DFT results

formula & symmetry & system & theory & remark & result & lab value \\
\hline
Ag5Al6 & Immm & at 1.5 GPa & PET-OMat-S (machine-learned potential) & doubtful: it relaxed to a cell whose proportions differ from the given one's by over 8% & atomic volume 17.3 A^3/atom & - \\
LiNaPb2Cl6 & R3, no. 146 & - & GGA-PBEsol & - & density 4.178 g cm⁻³; mean distance to the closest neighbouring atom 2.650 Å; cell length a 7.021 Å; c-axis lattice parameter 18.35 Å; Na-site bond length averaged over the 6 nearest neighbours 2.770 Å & - \\
Ca2La2Pd2CuAg & Cm & at 1 GPa & DFT-LDA & - & DOS within ~0.2 eV of EF 0.702 states/eV per atom & - \\
NbCrP & P-62m, no. 189 & - & r2SCAN meta-GGA & - & atomic volume 13.3 A^3/atom & - \\
BeZnTe2 & I-42d, no. 122 & - & GGA-PBEsol & - & atomic volume 24.8 A^3/atom & - \\
Pd5AuAgIn5 & Cm, no. 8 & +0.5% equibiaxial strain in (100) & PET-OMAD-S (machine-learned potential) & - & ΔE vs. the undeformed cell 0.524 meV per atom; mean in-plane stress σ∥ (positive = tensile) 0.842 GPa & - \\
TaMoCo & I4mm, no. 107 & - & GGA-PBEsol & - & bulk modulus B 227 GPa & - \\
Co5CuAl4 & P4/mmm, no. 123 & - & r2SCAN-L & - & atomic volume 11.3 A^3/atom & - \\
PbSbNO2 & P4/mmm & - & GGA-PBEsol & without LO-TO splitting & maximum zone-center phonon frequency (no LO-TO splitting) 764 cm⁻¹ & - \\
Eu2H3Cl & P-3m1, no. 164 & - & mTASK & - & magnetic moment per atom 2.33 Bohr magnetons per atom & - \\
SrHOBr & P6_3mc, no. 186 & - & DFT-LDA & - & me* 0.34 mₑ & - \\
Sc4H11F & Cm, no. 8 & - & PET-MAD-S 1.6 (machine-learned potential) & - & formation energy -0.85 eV atom⁻¹ & - \\
Zr3Sc3Rh4In6 & Amm2, no. 38 & pressurized to 16 GPa & WC & - & DOS within ~0.4 eV of EF 0.550 states/eV per atom & - \\
P2O2Te & I4/mmm & - & GGA-PBEsol & - & DOS within ~0.2 eV of EF 0.216 states/eV per atom & - \\
Zr3S3Se2Te & P3m1, no. 156 & (0001) biaxial strain, ε∥ = +1.6%, ε⊥ = 0 & TM & - & DOS within ~0.2 eV of EF 0.221 states/eV per atom & - \\
body-centered cubic metallic silver & - & - & HSE06 hybrid DFT & - & atomic volume 17.9 A^3/atom & Ag (Fm-3m): volume = 17.05 Å³/atom (293 K, diffraction) \\
RePd6Au2 & C2/m, no. 12 & - & r2SCAN meta-GGA & - & atomic volume 15.4 A^3/atom & - \\
In2AlSb2As & Cm, no. 8 & - & r2SCAN meta-GGA & - & Sb-site bond length averaged over the 4 nearest neighbours 2.769 Å & - \\
Hf6ZrTiN2 & P4/mmm & - & GGA-PBEsol & - & bulk modulus B 158 GPa & - \\
Sr2SnGeP4 & I-4, no. 82 & - & r2SCAN meta-GGA & - & formation energy -0.65 eV atom⁻¹ & - \\
HfAgZn2 & Fm-3m, no. 225 & - & MACE-MPA-0 (machine-learned potential) & - & longitudinal sound velocity vl (polycrystalline) 4.069 km/s; polycrystalline shear wave velocity 2.182 km/s; elastic Debye temperature θD 283.3 K & - \\
BaMgAu & P-62m, no. 189 & [11-20] axis strained uniaxially by +3% & HSE06 hybrid DFT & - & calculated band gap Eg 0.00 eV & - \\
Ba6MgPbO2 & Fm-3m, no. 225 & (001) biaxial strain, ε∥ = +2%, ε⊥ = 0 & GGA-PBEsol & - & DOS within ~0.2 eV of EF 0.975 states/eV per atom; ΔE vs. the undeformed cell 5.817 meV per atom; mean in-plane stress σ∥ (positive = tensile) 1.355 GPa & - \\
Pb2YSbO6 & Fm-3m, no. 225 & keeping the Ba2YSbO6 lattice & evGW0@r2SCAN & - & calculated band gap Eg 2.67 eV & - \\